DFT (PBEsol) run on argutite (GeO2), neutral vacancy on the Ge sublattice (V_Ge), Ge-rich case, periodic cell with 48 atoms finished: E_form = 11.91 eV
PBE+D3(BJ) run on Ge2CO2 in I-4m2 finished: cell parameter a = 3.131 Å, unit-cell edge length c = 12.41 Å, D_calc = 5.169 g/cc, mean NN distance = 1.846 Å, mean interlayer distance = 6.203 Å
DFT-LDA run on ZrSnS4 in P3m1, Ga atom occupying a Sn lattice site (Ga_Sn), on 1 of 4 sublattice sites (remark: doubtful: it includes the strain energy of another functional's geometry) finished: energy of substitution = 0.77 eV
DFT (PBEsol) run on B1 InAs finished: DOS near EF (about ±0.2 eV) = 0.556 states/eV per atom, Fermi velocity averaged over the Fermi surface = 8.607 10⁵ m/s
HSE06@PBE run on zinc-blende SiGe in F-43m finished: calculated energy band gap = 1.08 eV [observed: Si0.5Ge0.5 (alloy, amorphous): optical gap 1.45 eV (film, hydrogenated a-Si,Ge:H, about 50 at.% Ge, glow discharge, Tauc plot)]
revTPSS run on Ba2ZnTeO6 in Fm-3m finished: calculated energy band gap = 0.85 eV [observed: Ba2ZnTeO6 (12-layer polytype, R-3m): band gap 3.52 eV (powder, UV-visible absorption)]
DFT (PBE) run on B2 IrAl(110) surface in Pm-3m, 4.2 Å thin film finished: vacuum work function = 5.11 eV
DFT (PBEsol) run on InBi in F-43m, (110) surface, 4.8 Å film finished: EA = 3.69 eV
DFT (PBE) run on Mg4CdS5 in R3m, I substituting for S (site 1 of 5), 20% I (remark: doubtful) finished: net μ_spin per cell = 0.225 μ_B, maximum local spin moment = 0.023 μ_B
DFT (PBEsol) run on CoPdGe2 in P21, (100) surface, 9.5 Å film finished: vacuum work function = 4.71 eV
DFT-LDA run on PbBi(001) surface in Fm-3m, 16.0 Å thin film finished: vacuum work function = 4.49 eV
DFT (PBE) run on HfSnTeSSe2, sheet finished: E_mix (reference: HfSnS2Se2 and HfSnTe2Se2 sheets of the same type) = 5.788 meV atom⁻¹
PET-OMAD-S (machine-learned potential) run on Au2O3(010) surface in Fdd2, 6.5 Å thin film finished: surface energy = 1.37 J m⁻²
r2SCAN meta-GGA run on Ni3IrSi4 in Pm, neutral Si-on-Ni antisite defect (Si_Ni) (site 1 of 3), 32-atom cell, chemical potentials of the pure elements (remark: doubtful: it includes the strain energy of another functional's geometry) finished: E_form = 2.48 eV
WC run on NiAg3(111) surface in Pm-3m, 4.5 Å thin film (remark: doubtful: it includes the strain energy of another functional's geometry) finished: surface energy = 1.17 J m⁻²
DFT (PBEsol) run on Ni3Ag in Pm-3m finished: θD from the mean sound velocity = 413.2 K
HSE06@PBE run on wurtzite MgSe(10-10) surface in P6_3mc, 3.7 Å thin film finished: calculated energy band gap = 4.06 eV [observed: bulk MgSe (zincblende, F-43m): band gap 4.0 eV]
DFT (PBE) run on TaWS3Te in P3m1, Al substituting for W, 1 in 4 (remark: doubtful: it includes the strain energy of another functional's geometry) finished: energy of substitution = 1.42 eV
revTPSS run on zinc-blende InP(110) surface, 12.6 Å thin film (remark: doubtful: it includes the strain energy of another functional's geometry) finished: surface energy = 0.58 J m⁻² [observed: surface energy 0.86 J/m² ((110) face, fracture surface energy)]
r2SCAN meta-GGA run on H4CoO2Cl2 in C2/m finished: cell length b = 8.370 Å [observed: a = 7.28, b = 8.552, c = 3.573 Å (298 K, X-ray powder diffraction, on the paper's own axes)]
DFT (PBEsol) run on Hf2SnSiO8 in I-4m2, Ta atom occupying a Hf lattice site (Ta_Hf) (4-fold site), on 1 of 4 sublattice sites finished: cell parameter a = 6.646 Å, unit-cell edge length c = 6.415 Å, average distance from the dopant site to its 4 nearest neighbors = 1.982 Å, ΔV_atom/V_atom = -0.206 %
DFT (PBE) run on NaAgCo2O4 in C2/m, (010) surface, 7.2 Å film (remark: doubtful: the cell isn't fully relaxed) finished: EA = 3.66 eV
DFT-LDA run on InGaTe2 in P-6m2, Pb substituting for In, 1 in 8 (remark: doubtful: it includes the strain energy of another functional's geometry) finished: energy of substitution = 1.02 eV
DFT-LDA run on TeSe11 in C2 finished: CBM effective mass = 0.17 m_e